Within r2SCAN meta-GGA, alpha-quartz silicon(IV) oxide(0001) surface (9.1 Å film) is found to have a calculated lowest direct bandgap of 4.467 eV. Experimentally, bulk SiO2 (P42/mnm) has an optical gap of 8.75 eV (single crystal, 290 K, optical absorption threshold).
Cd2BaP2(10-11) surface in P-3m1, trigonal (3.4 Å film) was studied in PBE0@PBE, where its calculated lowest direct bandgap equals 2.433 eV. In the lab, bulk Cd2BaP2 (P-3m1) shows a band gap of 1.46 eV (powder, photoluminescence).